Simulation summary

At the rVV10 level, CHN5O3 (Cc) (-1.6% uniaxial strain along [001]) shows a volume of 10.9 Å³ per atom. When unstrained CHN5O3 (Cc) is measured, the volume is 11.22 Å³/atom (173 K, diffraction).